Crystal  Symmetry  System  Theory  Remark  Result  experimental value
Sr4ZnCdO6  C2/m  -  MACE-MPA-0 (machine-learned potential)  -  Debye characteristic temperature from elastic data 372.5 K  -
ordered MoS0.5SeTe0.5  Cm  free-standing 2D crystal, 1 layer  HISS  doubtful  electron affinity (EA) 3.45 eV  -
cobalt nickel zinc germanide CoNiZnGe  F-43m  (110) slab, 6.0 Å film  BEEF-vdW  doubtful  net magnetic moment μ 0.00 μB/atom  -
Cu2GeSe3  Cc  -  r2SCAN+D3(BJ)-ATM  -  cell volume per atom 21.3 Å3/atom  volume = 21.48 Å³/atom (293 K, diffraction)
CdAt3  C2  I substituting for At (I_At) (site 1 of 4), 1 in 24  LDA  doubtful: it includes the strain energy of another functional's geometry  ΔE_sub -0.48 eV  -
LiH2N  C2/c  free-standing 2D crystal, 3 layers  LDA  -  computed lowest direct band-gap energy E_dir 2.535 eV  -
plumboselite (Pb3SeO5)  Cmc21  free-standing 2D crystal, 2 layers  rVV10  -  cleavage energy 0.72 J/m^2  -
anti-PbCl2-type rubidium telluride  -  (110) slab, 9.4 Å film  WC  -  valence band maximum below the vacuum level 2.70 eV  Rb2Te (phase not stated): ionisation energy = 3.7 eV (photoemission threshold)
Sc5CoNi4 intermetallic  P4/mmm  -  PBEsol  without LO-TO splitting  maximum zone-center phonon frequency (no LO-TO splitting) 298 1/cm  -
tau-manganese aluminum  P4/mmm  Cr substituting for Al (Cr_Al), 1 in 16  PBEsol+DMFT  -  maximum dynamically screened moment of a d shell in the paramagnetic state 2.541 μB; highest instantaneous on-site magnetic moment of the d electrons 2.964 μB  -
ordered Hf0.5Zr0.5W2  F-43m  -  r²SCAN  -  cell volume per atom 18.3 Å3/atom  -
silver nickel gallium fluoride AgNi2GaF8  Cmmm  (010) slab, 10.1 Å film  r2SCAN+rVV10  -  net magnetic moment μ 0.33 μB/atom  -